DFT results

## Hg4Hf5N4 (R-3m), species: H2
r2SCAN results
energy liberated on incorporation of H2: 1.43 eV per molecule
relative mass taken up as H2 in the first step: 0.06 %

## CaInGaO4 (No. 62)
a hybrid's calculation of manganese's light (HSE06 ΔSCF on r2SCAN+U's structure, scaled to measurement) results
Mn²⁺ emission energy: 2.25 eV

## Cu3Ta4O12 (Im-3), (100) surface
r2SCAN results
γ_surf: 1.18 J/m2

## Nb4MoGe5Sb5 (No. 129)
r2SCAN results
maximum magnetic moment on an individual atom: 0.48 μB
saturation magnetization: 0.00 T
magnitude of the spin polarisation of the Fermi-level density of states: 0.00 %
energy advantage of parallel spin alignment over the best alternative arrangement: -6 meV per magnetic atom

## TaNb (P4/nmm)
r2SCAN results
density: 12.62 g/cm3
E_compound − E_competing phases: 2 meV atom⁻¹
cohesive energy: 7.20 eV atom⁻¹
density of states at the Fermi level: 1.28 per eV per atom

## OsSiTe (1 1 1) surface (No. 31)
r2SCAN+rVV10 results
remark: may be polar
γ_surf: 1.33 J/m2

## Si3SbAs3 (No. 12)
r2SCAN+D4 results
average volume per atom: 24.2 Å3/atom

## Cs2Sc2Ti3O10 (No. 15)
r2SCAN+U+rVV10 results
density: 4.81 g/cm3
E_compound − E_competing phases: 55 meV atom⁻¹

## scheelite-type barium tungsten oxide (No. 88), H interstitial defect
r2SCAN, against HSE06's band edges results
EC − ED: 2.19 eV
EA − EV: 4.13 eV
depth ΔE of the deepest defect level from the closer of Ec and Ev: 2.19 eV
formation energy of H_i⁺ at the VBM relative to H2 gas: -1.94 eV

## Cs2Au (P63/mmc), (10-10) surface
r2SCAN+rVV10 results
γ_surf: 0.06 J/m2

## NaTi2SnB3 (P-3m1)
r2SCAN results
total magnetic moment per atom: 0.00 μ_B/atom

## Sc3Hg2N2 (No. 166)
r2SCAN results
shear modulus μ: 58 GPa
Young's modulus: 148 GPa

## Sr5Bi3 (P63/mcm), (0001) surface
r2SCAN+rVV10 results
work function: 2.02 eV

## BiTaO5 (No. 9)
r2SCAN results
density: 8.75 g/cm3
E_compound − E_competing phases: 164 meV atom⁻¹
cohesive energy: 5.41 eV atom⁻¹

## CuPt-type PtAg
PBEsol results
density: 16.11 g/cm3
E_compound − E_competing phases: -14 meV atom⁻¹
density of states at the Fermi level: 0.40 per eV per atom

## TiWFe2Os2Al2 (I-42d)
r2SCAN results
average volume per atom: 13.3 Å3/atom

## defect chalcopyrite zinc aluminum selenide, neutral Zn vacancy, Zn-rich
r2SCAN+rVV10 results
formation energy: 3.79 eV

## HgZnSbI (Pmma), interstitial H
r2SCAN+rVV10, against HSE06's band edges results
EC − ED: 1.35 eV
EA − EV: 0.55 eV
depth ΔE of the deepest defect level from the closer of Ec and Ev: 0.55 eV
H⁺ interstitial formation energy at the valence band edge: 0.83 eV

## Ba6Y6RhPd24Zn8 (Amm2)
r2SCAN results
total magnetic moment per atom: 0.00 μ_B/atom

## Ba2PtGaO2 (0 0 1) surface (No. 129)
r2SCAN results
γ_surf: 0.48 J/m2

## ScZr6TaN8 (No. 225)
PBEsol results
density: 7.98 g/cm3
E_compound − E_competing phases: 47 meV atom⁻¹
density of states at the Fermi level: 0.33 per eV per atom

## YCoSi (No. 129)
r2SCAN results
formation energy per atom: -0.70 eV atom⁻¹

## alpha-quartz silicon(IV) oxide (No. 152)
DD-r2SCANH results
calculated energy band gap: 10.52 eV
lab value: band gap 8.9 eV (hexagonal, direct)

## LaTaO4 (P21)
r2SCAN results
calculated minimum vertical gap between the valence and conduction bands: 3.85 eV

## AgPS3 (No. 136)
r2SCAN+rVV10 results
total magnetic moment per atom: 0.00 μ_B/atom

## Nb15AlC16 (Im-3m)
r2SCAN results
total magnetic moment per atom: 0.00 μ_B/atom

## Th6RuSb2 (No. 189)
r2SCAN results
density: 11.07 g/cm3
E_compound − E_competing phases: -10 meV atom⁻¹
cohesive energy: 5.88 eV atom⁻¹
density of states at the Fermi level: 0.96 per eV per atom

## Si4B4O7N4H2 (No. 6)
r2SCAN+rVV10 results
remark: no self-trapped carrier was found
energy gain upon hole self-trapping: 0.00 eV

## Nb2Co3Ge (No. 194)
r2SCAN results
average volume per atom: 13.7 Å3/atom

## BaPt3P2 (C2/m)
r2SCAN results
average volume per atom: 20.3 Å3/atom

## NiB (Pnma), (001) surface, no spin
r2SCAN results
γ_surf: 2.04 J/m2

## Ac2Sn2O7 (No. 227)
HSE06 results
calculated minimum vertical gap between the valence and conduction bands: 3.99 eV
calculated Eg (with SOC): 3.83 eV
density: 8.25 g/cm3
E_compound − E_competing phases: -102 meV atom⁻¹